Computed values

Formula, Symmetry, System, Method, Remark, Compression modulus [GPa], measured
TiBi₂Sb, No. 36, -, MACE-MPA-0 (machine-learned potential), -, 71, -
VRu₇, No. 187, -, DFT-PBEsol, -, 329, -
SrCuSb, No. 129, lattice fixed to that of SrCuBi, DFT-PBEsol, "doubtful: differences from other cells or methods may come from unequal k-meshes, smearings or other settings", 37, -
MgAu₅Ag₂, No. 139, -, PET-MAD-S 1.6 (machine-learned potential), -, 104, -
Ti₂Nb₂MoNi, No. 99, -, SevenNet-l3i5 (machine-learned potential), -, 158, -
Ru₂Pt₂PdMn₂Ni, No. 12, lattice fixed to that of Fe₂Pt₂PdMn₂Ni, DFT-PBEsol, -, 262, -
MgNbOsAl, No. 216, -, DFT (LDA), -, 190, -
Ba₂ZrPdO₆, No. 225, -, MACE-MPA-0 (machine-learned potential), -, 134, -
MoP₂, No. 36, -, DFT-PBEsol, -, 191, bulk modulus 238 GPa (equation-of-state fit to compression data)
Co₃Pt₄Cu₅, No. 156, -, EAM (force field), -, 163, -
KGdSeS, No. 10, -, DFT-PBEsol, -, 41, -
Sc₄Si₅Ge₃, No. 8, -, DFT-PBEsol, -, 96, -
Mn₂Mo, No. 12, -, SevenNet-l3i5 (machine-learned potential), -, 169, -
CrZn, P4/nmm, on the lattice of CrAl, DFT-PBEsol, -, 145, -
LiZrCoSi, No. 216, lattice fixed to that of LiZrIrSi, MACE-MPA-0+D3(BJ) (machine-learned potential), -, 84, -
6H-SiC, -, -, DFT-r2SCAN, -, 228, "bulk modulus 215 GPa (6H, single crystal)"